Calculated properties

compound & space group & method & result & experiment \\
\hline
GaAsSe & Pnma & HSE06 hybrid DFT & theoretical least direct gap 1.90 eV & - \\
C₂₆H₂₂O₂N₆S₁₆ & P1̄ & HSE06+D3 & theoretical least direct gap 1.33 eV; density 1.69 g/cm³; energy above competing phases 296 meV/atom & - \\
Cu2Mg2O3 & P222 & r2SCAN meta-GGA & theoretical least direct gap 0.82 eV & - \\
Cu3AsS4 & I-42m & HSE06 hybrid DFT & theoretical least direct gap 0.85 eV; theoretical band gap with spin-orbit coupling 0.70 eV & band gap 1.2 eV \\
MgS (magnesium sulphide) & P4̄3m & r2SCAN meta-GGA & theoretical least direct gap 3.99 eV & - \\